G-Ce₂Si₂O₇ / r²SCAN+U / atomic volume 14 Å^3/atom; vs experiment: volume = 14.09 Å³/atom (298 K, diffraction)
LaYIn₃ in #63 / r2SCAN meta-GGA / atomic volume 28 Å^3/atom
C10H12N6O2 in P21/c / r²SCAN+rVV10 / atomic volume 9 Å^3/atom
Ti₃Te₂ in #139 / r²SCAN+rVV10 / atomic volume 22 Å^3/atom